First-principles data

When Ho6WO12 [R-3] is calculated with hybrid DFT (HSE06), the volume is 13.2 Å³ per atom. In the lab, Ho6WO12 (R-3) shows a volume of 13.48 Å³/atom (diffraction).
We ran DFT (r2SCAN) on HfZrC [Imma] and found that its volume is 16.9 Å³ per atom.
When Ag2CuPO4 [P1] is calculated with hybrid DFT (HSE06), the volume is 13.4 Å³ per atom.
When V3O6(AsO4) [P-4m2] is calculated with r2SCAN+U, the volume is 12.8 Å³ per atom.
We ran r2SCAN+U on CuFeO3 [R-3] and found that its volume is 9.8 Å³ per atom.
When Ba3Hf2O7 [I4/mmm] is calculated with r2SCAN0, the volume is 15.7 Å³ per atom.
When La3Pd5 [P-62m] (no spin) is calculated with DFT (r2SCAN), the volume is 22.5 Å³ per atom.
When Y4S5 [I4/m] is calculated with r2SCAN+rVV10, the volume is 23.0 Å³ per atom.
When HgCdTe2 [P-4m2] is calculated with r2SCAN+rVV10, the volume is 34.7 Å³ per atom.
We ran DFT (r2SCAN) on L12 TaCo3 [Pm-3m] and found that its volume is 11.8 Å³ per atom. Measurements on it find a volume of 12.36 Å³/atom (diffraction).
When MnFe6Sn [Cmmm] is calculated with DFT (r2SCAN), the volume is 13.4 Å³ per atom.
We ran r2SCAN+rVV10 on Ag2MgSiS4 [Pc] and found that its volume is 21.4 Å³ per atom.
We ran r2SCANh on Cu2Al2TeSe3 [C2] and found that its volume is 23.0 Å³ per atom.
When rock-salt PbTe [Fm-3m] is calculated with rev-vdW-DF2, the volume is 34.6 Å³ per atom. Measurements on it find a volume of 33.90 Å³/atom (diffraction).
We ran DFT (r2SCAN) on YMg2Au3 [P-3m1] and found that its volume is 19.7 Å³ per atom.
We ran hybrid DFT (HSE06) on Na2PbO3 [C2/c] and found that its volume is 12.7 Å³ per atom.
When ZnCr5Se8 [C2/m] is calculated with DFT (r2SCAN), the volume is 20.1 Å³ per atom.
We ran HSEsol on Na3AlAs2 [Ibam] and found that its volume is 23.9 Å³ per atom.
We ran DFT (r2SCAN) on MnCr2Se4 [C2/m] and found that its volume is 20.5 Å³ per atom.
We ran DFT (r2SCAN) on beta-NaSn and found that its volume is 29.7 Å³ per atom. Experiment gives it a volume of 29.85 Å³/atom (295 K, diffraction).
We ran r2SCAN+rVV10 on β-Li2SO4 and found that its volume is 11.4 Å³ per atom. In experiments on it, the volume is 11.70 Å³/atom (diffraction).
When Tl2IrF6 [P-3m1] is calculated with DFT (r2SCAN), the volume is 16.4 Å³ per atom.
We ran rev-vdW-DF2 on LaIr2As2 [P4/nmm] and found that its volume is 18.7 Å³ per atom.
When Sc3AlSi2 [Immm] is calculated with DFT (r2SCAN), the volume is 18.8 Å³ per atom.